Task: estimate the MACE-MPA-0 (machine-learned potential) result for BeCd4S5 (I-4) (at 2 GPa).
Answer: V/N 22.4 Å3/atom

Task: estimate the DFT-r2SCAN result for AlInGaBSb4 (Pm).
Answer: density 5.353 g cm⁻³, mean nearest-neighbour distance 2.510 Å, lattice parameter a 6.121 Å, lattice constant b 4.230 Å, lattice constant c 8.500 Å and lattice angle β of the conventional cell 90.04 °

Task: estimate the DFT-r2SCAN result for B5PAsSb3 (R3m).
Answer: me* 0.32 m_0

Q: What does DFT-PBEsol give for Ba2HFI2 (P-4m2) (remark: without LO-TO splitting)?
A: The highest Γ-point phonon frequency is 760 cm-1.

Q: What does DFT-PBEsol give for Au2HgSiSe4 (I-42m)?
A: The highest phonon frequency at q = 0 for the cell used in the calculation is 369.1 cm-1.

Q: What does DFT-r2SCAN give for HfTaAsP (P6_3mc)?
A: The heat of formation is -0.97 eV per atom.

Task: estimate the DFT-r2SCAN result for K2AgSb (Cmcm).
Answer: heat of formation -0.50 eV per atom

Task: estimate the PBEsol+DMFT result for TiV2C2N (C2).
Answer: maximum PM-phase persistent d-shell moment 0.232 μ_B, maximum equal-time d-shell moment 1.750 μ_B and quasiparticle mass renormalization 1.266

Task: estimate the SevenNet-0 (machine-learned potential) result for ordered NbAs0.125P0.875 (Cmm2).
Answer: V/N 16.5 Å3/atom

Q: What does MACE-MPA-0 (machine-learned potential) give for 2H-YCuO2 (P63/mmc) (+0.5% biaxial strain in the (0001) plane)?
A: The energy difference ΔE with respect to the unstrained lattice is 0.455 meV per atom and the mean in-plane stress σ∥ (positive = tensile) is 0.920 GPa.

Task: estimate the LAK result for MoW2 (Cmme).
Answer: DOS near EF (about ±0.2 eV) 0.425 states/eV per atom

Q: What does DFT-PBEsol give for InAl2Sb3 (Pmn2_1)?
A: The bulk modulus K is 50 GPa.

Task: estimate the r2SCAN+D4 result for ordered Na3InAs1.5P0.5 (Cm).
Answer: heat of formation -0.52 eV per atom

Q: What does DFT (LDA) give for NiPt (R-3m)?
A: The DOS near EF (about ±0.2 eV) is 1.707 states/eV per atom, the average Fermi velocity is 2.852 10⁵ m/s, the spin polarization around the Fermi energy is -55.22 % and the maximum atom-resolved spin moment is 0.721 μ_B.
Experimentally, Ni0.5Pt0.5 (alloy, Fm-3m) has an ordered moment of 0.28 μB (for Ni, magnetic diffuse neutron scattering).

Q: What does DFT-PBEsol give for ordered Hg0.5Cd0.5S0.75Te0.25 (R3m)?
A: The lowest zone-centre optic mode frequency (negative when imaginary) is 15.96 cm-1.

Q: What does SevenNet-0 (machine-learned potential) give for Na5BiF8 (C2/m)?
A: The heat of formation is -2.61 eV per atom.

Q: What does DFT-r2SCAN give for Ga3AsBi2 (P3m1) (remark: metallic, and in good metals electrons carry most of the heat; the lattice part leaves out scattering by electrons, so may be too high)?
A: The lowest zone-centre optic mode frequency (negative when imaginary) is 30.67 cm-1, the lattice thermal conductivity at 300 K, averaged over x, y and z is 9.163 W m-1 K-1, the κL perpendicular to c at 300 K is 9.535 W m-1 K-1 and the Tr(κL)/3 at 300 K with zero isotopic mass variance is 9.223 W m-1 K-1.

Task: estimate the DFT-r2SCAN result for corundum V2O3 (R-3c) (+1% biaxial strain in the (11-20) plane).
Answer: total magnetic moment per atom 0.80 Bohr magnetons per atom

Q: What does DFT-r2SCAN give for LuCuSe2 (C2/m)?
A: The θD from the mean sound velocity is 248.4 K.

Q: What does PET-MAD-S 1.6 (machine-learned potential) give for Sc3HfZr2Ni6 (C2/m) (+2% biaxial strain in the (001) plane, other dimensions held) (remark: without LO-TO splitting)?
A: The highest Γ-point phonon frequency is 218 cm-1.

Task: estimate the DFT-PBEsol result for Ba2BiSbO2Te3 (Cm).
Answer: isotropic shear modulus μ (Hill approximation) 20.50 GPa, E_Hill 51.51 GPa, highest phonon frequency at q = 0 for the cell used in the calculation 540.6 cm-1, enthalpy of mixing ΔH_mix from the C2/m end members Ba2Bi2O2Te3 and Ba2Sb2O2Te3 -0.320 meV per atom, isotropic Poisson ratio (VRH) 0.256 and longitudinal sound speed in the polycrystalline material 3.096 km s⁻¹

Q: What does DFT-r2SCAN give for LaAuSeTe (R-3m)?
A: The heat of formation is -1.31 eV per atom.

Task: estimate the DFT-r2SCAN result for AgLa2 (P4/mmm).
Answer: heat of formation -0.17 eV per atom

Task: estimate the DFT-r2SCAN result for KTl2NbSe4 (I-42m).
Answer: heat of formation -0.92 eV per atom